LiMnAs (P4/nmm): theory against experiment

Volume
- calculated, r²SCANh: 18.01 Å³/atom
- calculated, DFT (r2SCAN): 17.41 Å³/atom
- calculated, DFT-PBE: 16.41 Å³/atom
- calculated, rSCAN: 18.05 Å³/atom
- calculated, r²SCAN+rVV10: 17.12 Å³/atom
- calculated, PET-OMat-S (machine-learned potential): 15.67 Å³/atom
- calculated, hybrid DFT (HSE06): 18.25 Å³/atom
- calculated, DFT-PBEsol: 16.77 Å³/atom
- calculated, SevenNet-l3i5 (machine-learned potential): 15.63 Å³/atom
- experiment: 18.72 Å³/atom (diffraction)

Lattice constant c
- calculated, DFT-PBEsol: 6.039 Å
- experiment: 6.179 Å (neutron powder diffraction)

Density
- calculated, r²SCANh: 4.2 g/cm³
- calculated, hybrid DFT (HSE06): 4.04 g/cm³
- calculated, r²SCAN+rVV10: 4.23 g/cm³
- calculated, DFT-PBE: 4.32 g/cm³
- calculated, DFT (r2SCAN): 4.17 g/cm³
- calculated, DFT-PBEsol: 4.516 g/cm³
- experiment: 4.02 g/cm³ (LiMnP type, measured density)

Lattice constant a
- calculated, DFT-PBEsol: 4.07 Å
- experiment: 4.263 Å (neutron powder diffraction)